Computed values

crystal; space group; case; functional; remark; result; observed
SmPO4; P21/c; -; HSE06+D3; -; volume 12 Å³ per atom; volume = 11.76 Å³/atom (diffraction)
pyrite-type PtSb2; -; -; GGA-PBE; -; energy of formation -0.5 eV per atom; formation enthalpy = -159.6 kJ/mol (powder, high-temperature direct synthesis calorimetry)
H3InO3; R-3; structure from r2SCAN relaxation; HLE17; -; calculated least direct gap 4.09 eV; H3InO3 (cubic, Im-3): band gap = 4.99 eV (powder, UV-vis diffuse reflectance)
calcite-type BO3V; -; -; r2SCAN0; -; calculated least direct gap 4.30 eV; -
vulcanite CuTe; Pmmn; -; LAK; -; energy of formation -0.1 eV per atom; formation enthalpy = -23.19 kJ/mol (powder, 298 K, high-speed emf)
rock-salt EuS; Fm-3m; -; r²SCAN; -; "longitudinal speed of sound 4.28 km/s; Debye temperature 288 K"; Debye temperature = 205 K (NaCl type, 298 K, diffraction, X-ray Debye-Waller factors)
CoF2; P42/mnm; -; revPBE+D3; "D3 may have made this false; in its own antiferromagnetic order"; net moment 0.0 μB per atom; -
orthorhombic CuLiO4V; -; -; r2SCAN+D4; in its own antiferromagnetic order; net moment 0.0 μB per atom; saturation moment per atom = 0.1643 μB (single crystal, in a saturating field, along c, 1.3 K, pulsed-field magnetisation)